Computed values

Calculations on In2AlN3 [Cmc21] with PBEsol yield a unit cell dimension a of 10.18 Å, a unit-cell edge length b of 5.857 Å and a unit-cell parameter c of 5.440 Å. Calculations on F incorporated on the O sublattice (F(O)) (site 3 of 3) in Mg4ZnO5 [R-3m, no. 166] (1 of 20 replaced) with PBEsol yield a unit cell dimension a of 3.001 Å, a unit-cell parameter c of 36.95 Å, a mean dopant–neighbour distance over the 6 closest atoms of 2.237 Å and an atomic volume change ΔΩ/Ω0 of 2.013 %. Calculations on Si4C [Cm, no. 8] with PBEsol yield a unit cell dimension a of 6.053 Å, a unit-cell edge length b of 3.495 Å and a unit-cell parameter c of 14.99 Å. With r²SCAN, we obtain for YSc4N5 [I4/m, no. 87] a unit cell dimension a of 7.258 Å and a unit-cell parameter c of 4.609 Å. With LDA, we obtain for Ga incorporated on the Cd sublattice (Ga(Cd)) (site 2 of 2) in MgCd2Zn3O6 [P3m1, no. 156] (1 of 6 replaced) a unit cell dimension a of 3.293 Å, a unit-cell parameter c of 16.07 Å, a mean dopant–neighbour distance over the 4 closest atoms of 1.853 Å and an atomic volume change ΔΩ/Ω0 of -1.406 %. Calculations on TiNiAl2 [I4/mmm, no. 139] with PBE yield a unit cell dimension a of 4.320 Å, a unit-cell parameter c of 6.087 Å, a mass density of 4.693 g/cm³, an average nearest-neighbor distance ⟨dNN⟩ of 2.642 Å and a min. internuclear distance of 2.642 Å. Calculations on Al incorporated on the Co sublattice (Al(Co)) (4-fold site) in spinel tricobalt tetroxide (1 of 12 replaced) with PBE yield a unit cell dimension a of 8.101 Å, a mean dopant–neighbour distance over the 4 closest atoms of 1.826 Å and an atomic volume change ΔΩ/Ω0 of -0.495 %. Calculations on C substituting for N (next to 2 Al and 4 Sc) in YSc2AlN4 [Pmmm] (1 in 16) with LDA yield a unit cell dimension a of 3.126 Å, a unit-cell edge length b of 4.565 Å, a unit-cell parameter c of 6.257 Å, a mean dopant–neighbour distance over the 6 closest atoms of 2.199 Å and an atomic volume change ΔΩ/Ω0 of 0.685 %. Calculations on Ti3GeO8 [P2/m, no. 10] with PBE yield a unit cell dimension a of 4.611 Å, a unit-cell edge length b of 2.944 Å and a unit-cell parameter c of 9.230 Å. With PBE+D3(BJ), we obtain for NbMo3Se8 [Pmm2, no. 25] a unit cell dimension a of 3.318 Å, a unit-cell edge length b of 12.56 Å and a unit-cell parameter c of 5.749 Å. With PBE, we obtain for Ru2RhNiAl4 [R-3m] a unit cell dimension a of 4.205 Å and a unit-cell parameter c of 20.59 Å. Calculations on a (101) film of Ni2TlS2 (about 7 Å thick) with PBEsol yield a unit cell dimension a of 3.718 Å, a unit-cell edge length b of 13.08 Å, an average nearest-neighbor distance ⟨dNN⟩ of 2.297 Å and a separation of the outermost nuclei along the surface normal of 6.258 Å. Calculations on Cl incorporated on the S sublattice (Cl(S)) (next to 4 Zn) in MgZnSSe [P3m1, no. 156] (1 of 12 replaced) with PBE yield a unit cell dimension a of 4.067 Å, a unit-cell parameter c of 19.90 Å, a mean dopant–neighbour distance over the 4 closest atoms of 2.658 Å and an atomic volume change ΔΩ/Ω0 of 1.619 %. Calculations on Ge3C [R3m] with r²SCAN yield a unit cell dimension a of 3.628 Å and a unit-cell parameter c of 18.15 Å. With PBE, we obtain for CuCoMnNi [P4mm] a unit cell dimension a of 2.894 Å, a unit-cell parameter c of 5.460 Å, a mass density of 8.576 g/cm³, an average nearest-neighbor distance ⟨dNN⟩ of 2.441 Å and an average bond length from Cu to its 8 closest atoms of 2.482 Å. Calculations on Ge3Si2C [Cm, no. 8] with PBEsol yield a unit cell dimension a of 10.39 Å, a unit-cell edge length b of 3.626 Å and a unit-cell parameter c of 12.09 Å. Experiment gives RbAu4In6 (P-6m2) a = 8.079, c = 4.486 Å (293 K, X-ray diffraction). With r²SCAN, we obtain for RbAu4In6 [P-6m2, no. 187] a unit cell dimension a of 8.229 Å and a unit-cell parameter c of 4.436 Å. Calculations on Si incorporated on the N sublattice (Si(N)) in ScGaN2 [R-3m, no. 166] (doped with 12.5% silicon) with PBE yield a unit cell dimension a of 3.348 Å, a unit-cell parameter c of 15.22 Å, a mean dopant–neighbour distance over the 6 closest atoms of 2.545 Å and an atomic volume change ΔΩ/Ω0 of 15.58 %. With PBE, we obtain for Te incorporated on the As sublattice (Te(As)) (site 1 of 2) in Al3As2Sb [P3m1, no. 156] (1 of 8 replaced) a unit cell dimension a of 4.225 Å, a unit-cell parameter c of 10.25 Å, a mean dopant–neighbour distance over the 4 closest atoms of 2.759 Å and an atomic volume change ΔΩ/Ω0 of 2.780 %. Calculations on P substituting for C (next to 3 C and 1 Si) in SiC3 [R3m] (under -0.75% of biaxial strain in the (0001) plane ({111} on the underlying cubic axes), 1 in 21) with PBEsol yield a unit cell dimension a of 2.799 Å, a unit-cell parameter c of 14.38 Å, a mean dopant–neighbour distance over the 4 closest atoms of 1.941 Å and an atomic volume change ΔΩ/Ω0 of 2.327 %. Calculations on Hf2TiC3 [I4/mmm, no. 139] with PBEsol yield a unit cell dimension a of 3.200 Å and a unit-cell parameter c of 13.51 Å. In experiments on unstrained CuBS2 (I-42d), a = 5.044, c = 8.947 Å (powder X-ray diffraction). With PBEsol, we obtain for CuBS2 [I-42d] (under +0.5% of biaxial strain in the (001) plane (on the ordered crystal's own axes)) a unit cell dimension a of 4.963 Å and a unit-cell parameter c of 9.004 Å. With r²SCAN, we obtain for Te incorporated on the As sublattice (Te(As)) (5-fold site) in WMoP2As2 [Cm, no. 8] (doped with 12.5% tellurium) a unit cell dimension a of 11.54 Å, a unit-cell edge length b of 3.238 Å, a unit-cell parameter c of 5.224 Å, a mean dopant–neighbour distance over the 5 closest atoms of 2.645 Å and an atomic volume change ΔΩ/Ω0 of 2.056 %. Experimentally, Ge (P63/mmc) has a = 3.986, c = 6.577 Å (nanostructure, synchrotron X-ray diffraction). Experimentally, Ge (diamond cubic, Fd-3m) has a density of 5.323 g/cm³ (293 K). Calculations on hexagonal-diamond germanium with PBE yield a unit cell dimension a of 4.062 Å, a unit-cell parameter c of 6.700 Å, a mass density of 5.040 g/cm³, an average nearest-neighbor distance ⟨dNN⟩ of 2.492 Å and a smallest separation between two non-hydrogen atoms of 2.492 Å. Experimentally, ZrS2 (hexagonal, P-3m1) has a density of 3.87 g/cm³. With PBEsol, we obtain for zirconium(IV) sulfide [P2_1/c, no. 14] a unit cell dimension a of 6.043 Å, a unit-cell edge length b of 6.346 Å, a unit-cell parameter c of 6.299 Å, a mass density of 4.328 g/cm³, an average nearest-neighbor distance ⟨dNN⟩ of 2.521 Å and a conventional unit cell angle β of 99.29 deg. Calculations on Ga2Al3As5 [I-4m2] with PBE yield a unit cell dimension a of 4.063 Å, a unit-cell parameter c of 28.63 Å, a mass density of 4.181 g/cm³, an average nearest-neighbor distance ⟨dNN⟩ of 2.483 Å and a min. internuclear distance of 2.480 Å. Calculations on Ti incorporated on the Mo sublattice (Ti(Mo)) in LiMoC2 [R-3m, no. 166] (1 of 7 replaced) with r²SCAN (remark: doubtful: the cells may differ in a second way, such as a distortion that only some of them made, so their differences needn't come from the stated change) yield a unit cell dimension a of 3.107 Å, a unit-cell parameter c of 15.33 Å, a mean dopant–neighbour distance over the 6 closest atoms of 2.129 Å and an atomic volume change ΔΩ/Ω0 of 1.075 %. Calculations on Ge incorporated on the Ga sublattice (Ge(Ga)) (site 7 of 7) in Ga7As3Sb4 [Cm, no. 8] (doped with 3.57% germanium) with r²SCAN yield a unit cell dimension a of 18.26 Å, a unit-cell edge length b of 4.219 Å, a unit-cell parameter c of 10.29 Å, a mean dopant–neighbour distance over the 4 closest atoms of 2.582 Å and an atomic volume change ΔΩ/Ω0 of 0.622 %. Calculations on La incorporated on the Y sublattice (La(Y)) in FeB-type YNi [Pnma, no. 62] (1 of 16 replaced) with r²SCAN yield a unit cell dimension a of 7.193 Å, a unit-cell edge length b of 4.092 Å, a unit-cell parameter c of 5.500 Å, a mean dopant–neighbour distance over the 7 closest atoms of 2.951 Å and an atomic volume change ΔΩ/Ω0 of 0.774 %. With PBE+D3(BJ), we obtain for In3GaS4 [Cm, no. 8] a unit cell dimension a of 16.09 Å, a unit-cell edge length b of 3.801 Å, a unit-cell parameter c of 6.610 Å, a mass density of 4.499 g/cm³, an average nearest-neighbor distance ⟨dNN⟩ of 2.457 Å and a conventional unit cell angle β of 97.91 deg. With r²SCAN, we obtain for C substituting for N (site 3 of 4) in ScIn3N4 [Pm] (12.5% C) a unit cell dimension a of 5.722 Å, a unit-cell edge length b of 3.534 Å, a unit-cell parameter c of 6.146 Å and an atomic volume change ΔΩ/Ω0 of 1.223 %. With PBEsol, we obtain for Al incorporated on the Ge sublattice (Al(Ge)) (4-fold site) in Ge2Si3C3Sn2 [P3m1, no. 156] (doped with 25% aluminum) a unit cell dimension a of 3.557 Å, a unit-cell parameter c of 15.17 Å, a mean dopant–neighbour distance over the 4 closest atoms of 2.427 Å and an atomic volume change ΔΩ/Ω0 of 0.065 %.